According to SevenNet-l3i5 (machine-learned potential), ordered Mg2Hf0.5Zr0.5FeRh4 [I4/mmm, tetragonal] has a volume of 15.5 Å³/atom. According to PBEsol, Au3InSb2 [Cmcm] has a volume of 22.7 Å³/atom. According to PET-OMat-S (machine-learned potential), Mo2Mn3Fe [R-3m, rhombohedral] has a volume of 12.3 Å³/atom. At the r²SCAN+D3(BJ) level, BaO [P4/nmm, tetragonal] shows a volume of 19.9 Å³/atom. According to HSE06, Pb12S10TeSe [C2/m, monoclinic] has a volume of 27.4 Å³/atom. According to PBEsol, NiSi2P3 [Imm2] has a volume of 17.0 Å³/atom. At the PBEsol level, AgZnGa [I4mm, tetragonal] shows a volume of 15.9 Å³/atom. According to HSE06, TlAsTe2 [R-3m, rhombohedral] has a volume of 30.6 Å³/atom. At the PBEsol level, Hf4AgAu3Cu16 [P-43m, cubic] shows a volume of 13.4 Å³/atom. At the MACE-MPA-0 (machine-learned potential) level, Zr2Ag3PdSn2 [Pn-3m, cubic] shows a volume of 19.4 Å³/atom. At the PET-OMAD-S+D3(BJ) (machine-learned potential) level, Al2InSb3 [Cmc2_1, orthorhombic] shows a volume of 29.7 Å³/atom. According to HSE06, BaIn2O4 [P2_1/m, monoclinic] has a volume of 15.7 Å³/atom. Experimentally, BaIn2O4 (P21/c) has a volume of 14.68 Å³/atom (diffraction). At the PBEsol+D3(BJ)-ATM level, Hf2IrAl8 [P4/mmm, tetragonal] shows a volume of 16.3 Å³/atom. According to MACE-MPA-0 (machine-learned potential), Sc4TaP3N2 [Imm2, orthorhombic] has a volume of 15.1 Å³/atom. At the PBEsol level, CaIrSn [P4/nmm, tetragonal] shows a volume of 22.6 Å³/atom. According to PET-OMAD-S (machine-learned potential), V4Pt5Au [P4/mmm, tetragonal] has a volume of 14.2 Å³/atom. According to PBEsol, TaIrCo [P6_3/mmc, hexagonal] has a volume of 13.6 Å³/atom. According to rVV10, WMo2S6 [Cm, monoclinic] has a volume of 18.5 Å³/atom. At the PET-OMat-S (machine-learned potential) level, TaAlB [Cmcm, orthorhombic] shows a volume of 12.7 Å³/atom. According to r2SCAN, Rb2PdH4 [I4/mmm] has a volume of 21.3 Å³/atom. Experimentally, Rb2PdH4 (P42/mnm) has a volume of 20.60 Å³/atom (diffraction). At the r2SCAN level, Al4Ni [C2/m, monoclinic] shows a volume of 15.2 Å³/atom. At the LDA level, Li3MoO3F3 [R3, rhombohedral] shows a volume of 9.6 Å³/atom. According to SG4, CdNb2O6 [Amm2, orthorhombic] has a volume of 19.6 Å³/atom. According to PBEsol, monoclinic wolframite-type CuWO4 [P2/c] (remark: not the ground state) has a volume of 10.7 Å³/atom. Experiment gives CuWO4 (P-1) a volume of 11.10 Å³/atom (diffraction).